{"compound": "Y6Ir2O", "space_group": "#14", "method": "Meep, on r2SCAN", "contrast for dense lines and spaces on the mask [%]": 95.3, "mask ΔBF between two pitches [nm]": 8.2}
{"compound": "Ta2Se", "space_group": "C2/m", "method": "r²SCAN", "width of the photon-energy range with indefinite permittivity [eV]": 0.00, "metric chroma (C*)": 3, "L*": 76.3, "colour coordinate a*": 0.00, "yellowness (b*)": 3, "smallest principal plasma frequency ħω_p [eV]": 2.36}
{"compound": "AgBSe2", "space_group": "#122", "system": "(110) facet", "method": "r²SCAN", "ionization potential (IP) [eV]": 5.57}
{"compound": "CuGa3P2Se2", "space_group": "#42", "system": "carriers: electrons", "method": "a thermal average over PBEsol's bands (fitted to HSE06's)", "n-type conductivity effective mass from HSE06 bands [mₑ]": 0.207}
{"compound": "CuAu-I ordered InGaAs2", "system": "temperature: 300, mass of: In, mass: 69.7", "method": "Boltzmann equation in r2SCAN, with In's mass set to 69.7", "orientation-averaged phonon thermal conductivity at room temperature from the Boltzmann transport equation using r²SCAN and a modified mass for one element [W m-1 K-1]": 26.35, "largest principal value of the r2SCAN BTE lattice thermal conductivity tensor at room temperature with the mass of one element artificially altered [W m-1 K-1]": 27.24, "lattice thermal conductivity along the least conductive direction at room temperature (BTE, r2SCAN, one element's atomic mass modified) [W m-1 K-1]": 24.58, "ratio of maximum to minimum directional lattice thermal conductivity at room temperature from the Boltzmann transport equation with r2SCAN and an altered atomic mass for one element": 1.11, "isotopically pure average lattice thermal conductivity at room temperature (r2SCAN, BTE, one element's mass changed) [W m-1 K-1]": 26.57, "average phonon linewidth-to-frequency ratio at room temperature from the r2SCAN Boltzmann transport equation with the mass of one element modified [%]": 0.66}
{"compound": "chalcopyrite CuGaSe2", "method": "DD-RSH-CAM with spin-orbit coupling", "theoretical electronic band gap [eV]": 1.83, "experiment": "band gap 1.72 eV (chalcopyrite)"}
{"compound": "Sr2CaPd", "space_group": "#62", "method": "r²SCAN", "current spin polarization P (majority minus minority) [%]": 0.00, "lowest intraband plasma frequency over all polarization directions [eV]": 1.81, "largest principal plasma frequency [eV]": 2.57, "resistivity scaling figure of merit ρ0 × λ [10⁻¹⁶ Ω m²]": 34.9, "ρλ along the best axis [10⁻¹⁶ Ω m²]": 28.8, "resistivity times electron mean free path along the axis where the product is largest [10⁻¹⁶ Ω m²]": 50.2}
{"compound": "Ca6TiO8", "space_group": "#225", "method": "r2SCAN+rVV10", "E_f [eV atom⁻¹]": -3.35}
{"compound": "BaSi6N8", "space_group": "#44", "system": "(310) facet", "method": "r2SCAN+rVV10", "specific surface energy [J/m^2]": 2.42}
{"compound": "LuSnSbO6", "space_group": "#14", "method": "HSE", "theoretical smallest direct gap [eV]": 3.29, "mass per unit volume [g cm⁻³]": 7.67, "E_hull (compound itself excluded from the hull) [meV per atom]": 44}
{"compound": "Fe6Ga", "space_group": "C2/m", "method": "r²SCAN", "largest atom-resolved magnetic moment [μ_B]": 2.71, "spontaneous magnetization [T]": 2.14, "magnitude of the spin polarisation P at the Fermi energy [%]": 31, "FM stabilisation energy against the most favourable competing order [meV per magnetic atom]": 107}
{"compound": "MgGa2SnN4", "space_group": "I-42m", "method": "a model fitted to full electron-phonon transport (PBEsol, on bands fitted to HSE06's)", "n-type PF_max (averaged over directions, model fitted to full electron-phonon matrix elements) [μW/(cm K²)]": 17}
{"compound": "Li7W5O16", "space_group": "P1", "method": "r2SCAN+U+rVV10", "mass per unit volume [g cm⁻³]": 6.87, "E_hull (compound itself excluded from the hull) [meV per atom]": 93}
{"compound": "CuAsTe", "space_group": "#62", "system": "wavelength: 2500, thickness: 10", "method": "r2SCAN+rVV10", "smallest principal plasma frequency ħω_p [eV]": 1.76, "ωp,mid/ωp,max (principal values)": 0.90, "optical reflectance for 2500 nm light [%]": 53, "plasmonic FOM (−Re ε/Im ε) at 2500 nm": 0.05, "L*": 69, "colour coordinate a*": 1}
{"compound": "Nd3Rh3Si", "space_group": "#12", "method": "r²SCAN", "ξ_clean (r²SCAN) [nm]": 1006, "intrinsic London penetration depth calculated with r²SCAN [nm]": 96, "product λ⟨ω²⟩ of EPC constant and mean square phonon frequency [meV²]": 89.5, "ω_log (r2SCAN) [meV]": 10.3}
{"compound": "MoCr3", "space_group": "#63", "method": "G0W0 from r2SCAN", "G0W0 quasiparticle lifetime of electrons 2 eV above the Fermi level [fs]": 11.9, "inelastic mean free path (IMFP) of 2 eV electrons from G₀W₀ [nm]": 2.8, "inelastic mean free path (IMFP) of 5 eV electrons from G₀W₀ [nm]": 1.0, "τh at 2 eV (G₀W₀) [fs]": 14.2, "inelastic mean free path (IMFP) of 2 eV holes from G₀W₀ [nm]": 3.4}
{"compound": "CaUO2(SeO3)2", "space_group": "#2", "method": "HSE06+D3", "E_f [eV atom⁻¹]": -2.12}
{"compound": "CuS", "space_group": "R-3m", "system": "no spin", "method": "r²SCAN", "mean atomic volume [Å³ per atom]": 17.2, "experiment": "CuS (P63/mmc): volume 17.04 Å³/atom (diffraction)"}
{"compound": "Ba5Sb4", "space_group": "Cmce", "method": "HSE", "theoretical electronic band gap [eV]": 0.73}
{"compound": "Pr2CuSi", "space_group": "#11", "method": "r²SCAN", "G-modulus [GPa]": 27, "Young's modulus (Y) [GPa]": 70}
{"compound": "Al2GeSe", "space_group": "#122", "system": "gap: HSE06, wavelength: 589, thickness: 500", "method": "r2SCAN+rVV10 with independent particles and HSE06's gap, where absorption reaches 1 per μm", "remark": "by direct transitions alone, 0.65 eV above the indirect gap", "photon energy at α = 1 × 10⁴ cm⁻¹ [eV]": 2.44}
{"compound": "NaBi2FeO6", "space_group": "#146", "method": "r2SCAN+U", "mass per unit volume [g cm⁻³]": 7.60, "E_hull (compound itself excluded from the hull) [meV per atom]": 46}
{"compound": "Zr3AlC4", "space_group": "Pm-3m", "method": "r²SCAN", "width of the photon-energy range with indefinite permittivity [eV]": 0.00, "metric chroma (C*)": 6, "L*": 71, "colour coordinate a*": 0.00, "yellowness (b*)": 6, "smallest principal plasma frequency ħω_p [eV]": 4.54}
{"compound": "ThSiO4", "space_group": "#141", "method": "r2SCAN+rVV10", "mass per unit volume [g cm⁻³]": 6.70, "E_hull (compound itself excluded from the hull) [meV per atom]": -17, "cohesion energy [eV atom⁻¹]": 7.43, "experiment": "density 6.7 g/cm³ (tetragonal, 298 K)"}
{"compound": "Ti8Tl4CN3", "space_group": "#164", "method": "r²SCAN", "G-modulus [GPa]": 91, "Young's modulus (Y) [GPa]": 224}
{"compound": "δ-WN", "space_group": "#187", "system": "wavelength: 532, thickness: 10", "method": "GGA-PBEsol", "yellowness (b*)": 23, "metric chroma (C*)": 24, "solar absorptivity of a planar surface [%]": 27, "daylight transmittance at a film thickness of 10 nm [%]": 51, "width of the photon-energy range with indefinite permittivity [eV]": 0.00, "difference in %R between polarizations (λ = 532 nm) [points]": 34}
{"compound": "NaBaCe2(CO3)4F", "space_group": "P63/mmc", "method": "r2SCAN+U", "remark": "the magnetic order is undecided", "net magnetic moment μ [μ_B/atom]": 0.10}
{"compound": "BiZrO4", "space_group": "P-1", "method": "r2SCAN with the gap of HSE06, with independent particles", "imaginary part of the film's refractive index at 633 nm": 0.00, "real part of the film's complex refractive index at 633 nm": 2.40}
{"compound": "Ti3WC4", "space_group": "R-3m", "method": "r²SCAN", "attenuation length at a wavelength of 30.4 nm from time-dependent DFT [nm]": 14.4, "attenuation length at a wavelength of 58.4 nm from time-dependent DFT [nm]": 5.6, "reflectance at a wavelength of 30.4 nm from time-dependent density functional theory [%]": 0.73, "reflectance at a wavelength of 58.4 nm from time-dependent density functional theory [%]": 30.5}
{"compound": "ScNiRhSi3", "space_group": "#139", "method": "r²SCAN", "mass per unit volume [g cm⁻³]": 5.42, "E_hull (compound itself excluded from the hull) [meV per atom]": 11, "cohesion energy [eV atom⁻¹]": 5.48, "DOS at EF [per eV per atom]": 0.34}
{"compound": "SrPd", "space_group": "Cmcm", "method": "r²SCAN", "net magnetic moment μ [μ_B/atom]": 0.00}
{"compound": "Mg3SeS2", "space_group": "#9", "method": "HSE", "theoretical electronic band gap [eV]": 4.07}